DFT results

According to DFT-PBEsol, GaS6Ti2Tl (space group #25) (-1% uniaxial strain along [100]) has an average volume per atom of 22.8 Å^3/atom.

At the PET-OMat-S (machine-learned potential) level, D022 TiAl3 (space group I4/mmm) (-0.8% uniaxial strain along [110]) shows an average volume per atom of 15.7 Å^3/atom.

According to PET-OMAD-S (machine-learned potential), LaMg4Si3 (space group #123) has an average volume per atom of 21.0 Å^3/atom.

At the DFT-PBE level, CdO6Zn5 (space group #156) shows an average volume per atom of 13.1 Å^3/atom.

At the DFT-r2SCAN level, CdPb2SeTe2 (space group #156) shows an average volume per atom of 40.2 Å^3/atom.

According to MACE-MPA-0 (machine-learned potential), CHfMoN (space group #156) (-3.6% biaxial strain in the (0001) plane) has an average volume per atom of 10.9 Å^3/atom.

Experiment gives AlLiO2 (P41212) a volume of 10.43 Å³/atom (345 K, diffraction). According to WC, alpha-AlLiO2 has an average volume per atom of 8.2 Å^3/atom.

In experiments on unstrained InSb (F-43m), the volume is 33.98 Å³/atom (diffraction). At the PBE+D3 level, zinc-blende InSb (space group F-43m) (+1% uniaxial strain along [110]) shows an average volume per atom of 36.1 Å^3/atom.

At the DFT (LDA) level, Si3Sn (space group #115) (+1.6% biaxial strain in the (001) plane) shows an average volume per atom of 23.2 Å^3/atom.

Measurements on Ga (Cmcm) find a volume of 18.63 Å³/atom (220 K, diffraction). According to PET-MAD-S 1.6 (machine-learned potential), fcc Ga has an average volume per atom of 17.8 Å^3/atom.

According to DFT-PBE, AlN5Sc4 (space group #166) has an average volume per atom of 10.9 Å^3/atom.

At the PBEsol+U level, NbO4V (space group #65) (remark: doubtful: the cell isn't fully relaxed) shows an average volume per atom of 11.1 Å^3/atom.

According to WC, MgGa2As2 (space group R-3m) has an average volume per atom of 21.6 Å^3/atom.

At the DFT-PBE level, In7BP6As2 (space group Pm) shows an average volume per atom of 25.3 Å^3/atom.

When Sc (Fm-3m) is measured, the volume is 23.41 Å³/atom (diffraction). At the DFT-r2SCAN level, Sc (space group Fm-3m) shows an average volume per atom of 25.1 Å^3/atom.

According to PET-OMAD-S (machine-learned potential), AsHg2PSr (space group #99) has an average volume per atom of 27.4 Å^3/atom.